Calculated properties

Crystal	Space group	Case	Functional	Volume [A^3/atom]	lab value
ScBN2	P-6m2	-	rev-vdW-DF2	11	-
Zr3NbC4	R-3m	+2.4% uniaxial strain along [1-100]	GGA-PBE	13	-
NaI	Fm-3m	+0.5% biaxial strain in the (111) plane	GGA-PBE	36	unstrained NaI (Fm-3m): volume 33.90 Å³/atom (diffraction)
SnZrGe2Si2N8	Pm	-	GGA-PBE	13	-
BaSrHf2O6	P4/mmm	-1.6% biaxial strain in the (110) plane	PET-OMat-S+D3(BJ) (machine-learned potential)	14	-
TaMoSe2Te2	P3m1	-1.2% biaxial strain in the (0001) plane	DFT-LDA	22	-
Sc2BC2	I4/mmm	-	GGA-PBEsol	12	-
beta-LiAl	Fd-3m	+2% biaxial strain in the (111) plane	GGA-PBEsol	16	-
MgMnB3O7	Cmme	-	PBE+U	9	-
zinc-blende SnGe	-	-	GGA-PBEsol	29	-
RuCoIrSi6	Imm2	-	GGA-PBEsol	14	-
fcc Ru	-	-	EAM (force field)	14	Ru (P63/mmc): volume 13.57 Å³/atom (diffraction)
PbSi2	P3m1	-	GGA-PBEsol	26	-
NbTiN	Pmn21	-	GGA-PBE	13	-
ZrMo2ReS8	P3m1	-1.2% biaxial strain in the (0001) plane	PBE+D3(BJ)	18	-
LiIn2	P-3m1	-	PET-OMat-S (machine-learned potential)	24	-